DFT results

At the rVV10 level, HfMoS3Te in #156 (under 0.5 GPa) shows a volume of 22 Å³/atom.

According to DFT (LDA), NbAu2 in #191 (under 12 GPa) has a volume of 16 Å³/atom. In experiments on NbAu2 (P6/mmm) at ambient pressure, the volume is 16.89 Å³/atom (diffraction).

At the DFT-PBEsol level, ordered Sc0.625In0.375N in #166 shows an electron effective mass of 0.59 m_e.

According to DFT (r2SCAN), ordered Zn0.5Hg0.5O in #15 (biaxially strained by -1.5% in the (001) plane) (remark: doubtful) has a static dielectric constant of 14.

At the DFT-PBEsol level, SrAgIrGe2 in I-4m2 (remark: without LO-TO splitting) shows a highest zone-center phonon of 215 cm-1.

At the DFT-PBEsol level, YLu3Ag2O4 in #38 shows a longitudinal speed of sound in a polycrystal of 4.007 km/s, a transverse speed of sound in a polycrystal of 2.100 km/s and an elastic Debye temperature of 272.9 K.

At the DFT (r2SCAN) level, Zr3TaN4 in #25 shows a resistivity at 300 K of 23 μΩ cm.

At the HSEsol level, ordered Ta0.5Nb0.5TiC in #156 (at the lattice parameters of TaNbMo2C2) shows a computed band gap of 0.0 eV.

According to optB88-vdW, Na3TeO3F3 in R3 (at 12 GPa) has a computed smallest direct gap of 3.309 eV.

According to hybrid DFT (HSE06), TeSe3O in #1 (biaxially strained by -1% in the (010) plane) has a computed band gap of 2.1 eV.

At the PBEsol0+SOC level, In4GaAs5 in I-4 shows a volume of 26 Å³/atom.

According to r²SCAN0, CsNdS2 in #166 has a computed band gap of 3.8 eV.

According to DFT (r2SCAN), Al2Ga2N2PAs in #42 has a volume of 16 Å³/atom.

At the DFT (r2SCAN) level, ordered Mg0.2Hg0.4Zn0.4S in #160 (remark: without LO-TO splitting) shows a highest zone-center phonon of 382 cm-1.

According to SevenNet-l3i5 (machine-learned potential), Mg3Zn3HfO8 in #12 has a shear modulus (Hill average) of 53.44 GPa, a Young's modulus (Hill average) of 141.4 GPa, a Poisson's ratio (Hill average) of 0.323, a longitudinal speed of sound in a polycrystal of 5.942 km/s, a transverse speed of sound in a polycrystal of 3.041 km/s and an elastic Debye temperature of 455.7 K.

According to BEEF-vdW, ordered Cd0.6Hg0.4Se0.4Te0.6 in #160 has a formation energy of -0.3 eV/atom.